NbMoS3Se (P3m1) by DFT (LDA) -> density of states within about 0.2 eV of the Fermi level 0.456 states/eV per atom
L10 NbIr by optB88-vdW -> density of states within about 0.2 eV of the Fermi level 0.835 states/eV per atom, mean Fermi velocity 6.132 10⁵ m/s
CoNi (P4/nmm) by DFT (PBEsol) -> density of states within about 0.2 eV of the Fermi level 1.268 states/eV per atom, spin polarisation near the Fermi level -74.89 %, largest spin moment on one atom 1.627 μB; vs measured: CoNi (alloy, Fm-3m): ordered moment = 1.8 μB (for Co, neutron diffuse scattering)
HfMoTiN3 (P3m1) by SCAN -> density of states within about 0.2 eV of the Fermi level 0.485 states/eV per atom
GeCoSi (F-43m) by MS2 -> density of states within about 0.2 eV of the Fermi level 0.392 states/eV per atom, mean Fermi velocity 7.015 10⁵ m/s
Bi2TiAlO6 (P4/mmm) by DFT (PBEsol) -> density of states within about 0.2 eV of the Fermi level 0.329 states/eV per atom
TlGaBi2 (P-4m2) by DFT (PBE) (remark: doubtful) -> density of states within about 0.2 eV of the Fermi level 0.300 states/eV per atom
RuNi (Pm-3m) by RPBE -> density of states within about 0.2 eV of the Fermi level 1.202 states/eV per atom, mean Fermi velocity 4.028 10⁵ m/s